Computed values

Experiment gives unstrained ErNiSb (F-43m) a volume of 20.55 Å³/atom (diffraction).
Task: estimate the MACE-MPA-0 (machine-learned potential) result for MgAgAs-type ErNiSb ((110) biaxial strain, ε = +1%).
Answer: V/N 21.4 Å^3/atom

Q: What does PBEsol give for Ir7Ni5 (Pmm2)?
A: The V/N is 12.7 Å^3/atom.

Q: What does PBEsol give for Pb2CGe (R3m) (+0.75% uniaxial strain along [0001])?
A: The V/N is 24.7 Å^3/atom.

Q: What does PBEsol give for Rb3NiO2 (P42/mnm) (spins alternating (001) planes)?
A: The V/N is 23.5 Å^3/atom.

Task: estimate the GFN1-xTB (tight binding) result for Sn5SiGe6 (P3m1).
Answer: V/N 27.4 Å^3/atom

Q: What does r²SCAN+rVV10 give for Ta3Mo5 (Imm2) (at 4 GPa)?
A: The V/N is 16.0 Å^3/atom.

Q: What does PBEsol give for KLaZrSnO6 (I-4)?
A: The V/N is 13.5 Å^3/atom.

Q: What does PBEsol give for ScPt2Ga (P4/mmm)?
A: The V/N is 16.0 Å^3/atom.